Computed values

1. HfZrO4 (Pc), -2.4% biaxial strain in the (001) plane: DFT-PBEsol a 4.935 Å, cell length b 4.913 Å, lattice constant c 5.332 Å, ρ_calc 8.574 g/cm^3, average nearest-neighbour interatomic distance 2.043 Å, shortest Zr–neighbor distance in the first coordination shell 2.012 Å
2. vanadium ruthenium silicide (VRuSi) (F-43m, No. 216), on the lattice of VNiSi: MACE-MPA-0 (machine-learned potential) lowest zone-centre optic mode frequency (negative when imaginary) 323.1 cm^-1
3. hafnium zirconium copper boride (HfZrCu6B) (P4mm, No. 99): SevenNet-0 (machine-learned potential) K_0 137 GPa
4. cubic InAs (F-43m, No. 216), -1% uniaxial strain along [111]: DFT (r2SCAN) (remark: without LO-TO splitting) highest Γ-point phonon frequency 213 cm^-1; vs experimental value: unstrained InAs (F-43m): highest zone-centre phonon 214.8 cm⁻¹
5. TaWCrN3 (P-6): DFT-PBEsol magnetic moment per atom 0.35 μB per atom
6. PbSnSbCl (Amm2, No. 38): AM05 volume per atom 30.0 Å³/atom
7. ScBN2 (P3m1): DFT-PBEsol (remark: doubtful: the cell is unstable against strain in DFT) c11 -222.5 GPa, c12 535.8 GPa, c13 150.2 GPa, c33 415.5 GPa, c44 -124.7 GPa
8. Si3C2Ge (P3m1, No. 156): SCAN (remark: doubtful: it includes the strain energy of another functional's geometry) formation energy 0.14 eV/atom
9. Pb4SSe2Te (P3m1, No. 156): DFT-PBE (remark: without LO-TO splitting) highest Γ-point phonon frequency 202 cm^-1
10. zirconium titanium nitride (ZrTiN2) (P4/mmm, No. 123): DFT-PBE volume per atom 11.0 Å³/atom
11. yttrium scandium aluminum nitride (YSc6AlN8) (Pmm2, No. 25), +3% shear strain between [001] and [100]: DFT-PBE (remark: doubtful: the gap is so narrow that the bands may be crossed or inverted) computed minimum direct band gap 0.148 eV
12. SnGeSi6 (R3m, No. 160): DFT-PBE volume per atom 22.5 Å³/atom
13. indium aluminum oxide (InAlO3) (R3c, No. 161): DFT (LDA) c33 255.5 GPa, c44 99.60 GPa
14. thallium lead iodide (TlPbI3) (Pm-3m, No. 221): PBE+D3 electron band mass 0.14 m_e
15. InAlPCl (R3m, No. 160): r2SCAN+D3(BJ) (remark: doubtful: it includes the strain energy of another functional's geometry) formation energy -0.64 eV/atom
16. TiV2Si2C5 (R3m, No. 160): MACE-MPA-0 (machine-learned potential) (remark: without LO-TO splitting) highest Γ-point phonon frequency 713 cm^-1
17. gadolinium lanthanum oxide (GdLaO3) (P3m1, No. 156): WC magnetic moment per atom 1.40 μB per atom
18. scandium nitride (ScN) (P6_3/mmc, No. 194), started as P63/mmc: DFT-PBE v_t (polycrystal) 4.985 km s⁻¹, θ_D^el 729.2 K; vs experimental value: ScN (Fm-3m): Debye temperature 721 K
19. Ga2AlNAs2 (I-4m2, No. 119): DFT (LDA) formation energy -0.32 eV/atom
20. Al2SeS (P-6m2, No. 187), on the lattice of Ga2SeS: DFT (LDA) computed minimum direct band gap 1.839 eV
21. Cd4SSeTe2 (P-42m): DFT (LDA) electron band mass 0.04 m_e
22. intermetallic Eu2Mn12Co5 (R-3m, No. 166): PBE+U formation energy 0.18 eV/atom
23. lead oxide (PbO), free-standing 2D crystal: DFT-PBE computed minimum direct band gap 2.495 eV
24. SnGeO4 (Cmmm): MACE-MPA-0 (machine-learned potential) volume per atom 11.1 Å³/atom